Simulation summary

Within r2SCAN meta-GGA, Cd (P-3m1) is found to have an energy above competing phases of 8 meV/atom and a states at Fermi level of 0.31 per eV per atom.
Li4Pt5O12 (P2/m, monoclinic) was studied in r2SCAN meta-GGA, where its electronic permittivity by r2SCAN equals 5.80.
CaLaMn2Ge4 (I-4m2, tetragonal) was studied in r2SCAN meta-GGA, where its formation energy equals -0.6 eV per atom.
Sr2CoO3Cl (Pmmn, orthorhombic) was studied in r2SCAN+rVV10, where its volume equals 15 Å³ per atom. Experimentally, Sr2CoO3Cl (P4/nmm) has a volume of 15.22 Å³/atom (diffraction).
GdAg2Hg4 (I4/mmm, tetragonal) was studied in r2SCAN meta-GGA, where its volume equals 22 Å³ per atom.
Within HSE06 hybrid DFT, Al(CO3)(OH) (P21, monoclinic) is found to have a computed band gap of 7.4 eV.
ZnHfF6 (P-31c, trigonal) was studied in GGA-PBE, where its magnetic moment equals 0.0 μB per atom.
CaNiAl2H (Pmn21) (no spin) was studied in r2SCAN meta-GGA, where its computed band gap equals 0.0 eV.
Within r2SCAN+U, Li17Mn7SeO25 (Cm, monoclinic) is found to have a computed band gap of 1.1 eV.
Rb3Cu3As2 (R-3m, rhombohedral) was studied in DD-r2SCANH with spin-orbit coupling, where its excess of the least direct gap over the band gap by DD-r2SCANH equals 0.00 eV.
Within HSE06 hybrid DFT, double perovskite La2MgSnO6 is found to have a computed band gap of 5.8 eV.
MgC2O4Cl2 (C2, monoclinic) was studied in r2SCAN+rVV10, where its computed least direct gap equals 5.44 eV.
Within r2SCAN0, RbTlCa2F6 (Fm-3m, cubic) is found to have a magnetic moment of 0.0 μB per atom.
Within r2SCAN+rVV10, PaF5 (I4/m) is found to have a shear modulus of 16 GPa and a Young's modulus of 42 GPa.
LiAlSiO4 (Pc) was studied in HSE06 hybrid DFT, where its formation energy equals -2.9 eV per atom. When LiAlSiO4 (phase not stated) is measured, the formation enthalpy is -2124.2 kJ/mol (298 K).
potassium pentafluoroaluminate (P4/mmm, tetragonal) was studied in r2SCAN+rVV10, where its computed least direct gap equals 7.41 eV.
ZrReB (P-62m, hexagonal) was studied in r2SCAN meta-GGA, where its bulk modulus equals 240 GPa.
Within r2SCAN+rVV10, La2SnTe3 (P42/nmc, tetragonal) is found to have a formation energy of -1.5 eV per atom.
Within r2SCAN meta-GGA, arsenic (C2/m, monoclinic) is found to have a volume of 25 Å³ per atom. When As (R-3m) is measured, the volume is 21.53 Å³/atom (diffraction).
Within r2SCAN meta-GGA, ScCoAl5 (P4/mmm) is found to have a volume of 16 Å³ per atom.
Within r2SCAN meta-GGA, ordered Ba0.5Sr0.5TaO3 (Fm-3m, cubic) is found to have a volume of 13 Å³ per atom.
CsMnS2 (P-1, triclinic) was studied in r2SCAN meta-GGA, where its formation energy equals -1.2 eV per atom.
Li4SmPb2 (Imma, orthorhombic) was studied in r2SCAN meta-GGA, where its formation energy equals -0.4 eV per atom.
Sr4FeO5 (Cmcm) was studied in r2SCAN+rVV10, where its density equals 5.00 g/cm³ and its cohesive energy equals 5.40 eV/atom.